r2SCAN gives Ba5Ge2Te2 (Cmce) a volume of 38.9 Å³ per atom.
RPBE gives a (01-12)-oriented MnAg3In2 surface (P-3m1) an adsorption energy of H by RPBE of 0.26 eV, an adsorption energy of CO by RPBE of -0.77 eV and an adsorption energy of H less that of CO by RPBE of 1.03 eV.
r2SCAN predicts that NaMg2Ti2Nb6N11 (R-3m) has a net moment of 0.00 μB per atom.
LDA predicts that monoclinic Dy2O3 has a shear modulus of 73 GPa and a Young's modulus of 192 GPa. Experimentally, Dy2O3 (Ia-3) has a Young's modulus of 170 GPa (nonporous). Experimentally, Dy2O3 (Mn2O3 type, Ia-3) has a shear modulus of 64.4 GPa (polycrystal, 298 K, resonance).
a calculation of effective masses (r2SCAN on HSE06's structure, without spin-orbit coupling) gives BN (R3m) a density-of-states mass of the electrons of 1.23 mₑ, a density-of-states mass of the holes of 1.52 mₑ, a mean hole mass of 0.86 mₑ, an electrons' least distance to the next band, among the states near their edge of 1.42 eV, an electron mass in the lightest direction of 0.43 mₑ and an electron mass in the heaviest direction of 0.67 mₑ.
r2SCAN gives BiCu15MgZn8Ge7S32 (P-4) a bulk modulus of 79 GPa.
r2SCAN+rVV10 predicts that Mg10ZnO10(OH)F (R-3m) has a holes' least distance to the next band, among the states near their edge of 0.00 eV, a hole mass in the lightest direction of 2.26 mₑ, a distance from the holes' edge to the other spin's of 0.00 eV and a holes' distance to the next band at their edge of 0.00 eV.
r2SCAN gives La8O8NS2F (P2/m) a bulk modulus of 107 GPa.
r2SCAN predicts that CuAlSn2P4 (I-4) has a net moment of 0.00 μB per atom.
r2SCAN predicts that Mg6ScHf5N12 (F222) has a density of 7.80 g/cm³, an energy above competing phases of 35 meV/atom, a cohesive energy of 5.95 eV/atom and a states at Fermi level of 0.19 per eV per atom.
r2SCAN+rVV10 gives Sr3LaSbTe3 (P4/mmm) a density of 5.18 g/cm³, an energy above competing phases of 68 meV/atom and a cohesive energy of 4.39 eV/atom.
r2SCAN predicts that Cs2Ba2TiNb2O10 (Cmce) has a volume of 16.9 Å³ per atom.
r2SCAN gives TiO2 (I4/mmm) a bulk modulus of 198 GPa. Measurements on TiO2 (rutile, P42/mnm) find a bulk modulus of 216 GPa (298 K).
r2SCAN+rVV10 predicts that Cu4Nb4Mo3Se14 (R-3) has a shear modulus of 42 GPa and a Young's modulus of 106 GPa.
the study of adsorption in HSE06 (starting from r2SCAN's structures) gives the (10-10) surface of HP-Bi2O3 (P31c) an adsorption energy of OH by HSE06 of 1.60 eV.
HSE06 gives LiCuSi2B12 (Cc) a calculated least direct gap of 2.49 eV.
the study of a defect (r2SCAN, against HSE06's band edges) gives P on S's site in MgCdBe2S4 (C2221) a defect's formation energy in mid-gap, under the growth that favours it of 1.24 eV.
r2SCAN+rVV10 predicts that PbLa2Se4 (I-42d) has a net moment of 0.00 μB per atom.
r2SCAN+U gives Ni5OF8 (Immm) a bulk modulus of 95 GPa.
r2SCAN predicts that GdMg11GaSi11O36 (Pm) has a density of 4.53 g/cm³ and a cohesive energy of 5.79 eV/atom.
r2SCAN+rVV10 predicts that Na2TlPt3Ir3B7N7Te12 (P3) has a bulk modulus of 52 GPa.
HSE06 predicts that UW9O30 (P2/c) has a volume of 14.0 Å³ per atom.
GW (G0W0 from r2SCAN) predicts that double perovskite Ba2YSbO6 (Fm-3m) (start: r²SCAN) has a calculated band gap of 6.35 eV.
r2SCAN predicts that a (131)-oriented YRhO3 surface (Cmcm) (remark: may be polar) has a surface energy of 1.85 J/m².
r2SCAN gives HfTi2ZnGa6Al2 (Pmmm) a net moment of 0.00 μB per atom.
r2SCAN predicts that the (010) surface of OsGaAl (Fdd2) has a surface energy of 2.07 J/m².
r2SCAN predicts that a (103)-oriented Hf3SiO8 surface (I-42m) has a surface energy of 1.63 J/m².
r2SCAN+rVV10 gives La2PbBi (Cmcm) a volume of 34.9 Å³ per atom.
r2SCAN predicts that a (10-11)-oriented RbYTeSe surface (R3m) has a surface energy of 0.44 J/m².
a learned potential, on slabs that it relaxed and DFT didn't gives Ca3AuAl3Ge2 (P-62m) (face: (0 0 1)) a mean surface energy of the equilibrium shape, from slabs that a learned potential relaxed and DFT didn't of 1.17 J/m², a share of the equilibrium shape on its main form of face, from slabs that a learned potential relaxed and DFT didn't of 31 %, a flatness of the equilibrium shape, from slabs that a learned potential relaxed and DFT didn't of 1, an elongation of the equilibrium shape, from slabs that a learned potential relaxed and DFT didn't of 1.11, a sphericity of the equilibrium shape, from slabs that a learned potential relaxed and DFT didn't of 0.97 and a share of the equilibrium shape on {001}, from slabs that a learned potential relaxed and DFT didn't of 0.00 %.
r2SCAN predicts that cubic NaTaO3 has an energy of formation of -2.88 eV per atom. As measured, NaTaO3 (orthorhombic perovskite, Pnma) has a formation enthalpy of -1378 kJ/mol (powder, 298 K, oxide melt solution calorimetry with thermochemical cycle).
r2SCAN+rVV10 gives KNbTe2 (P63/mmc) a bulk modulus of 50 GPa.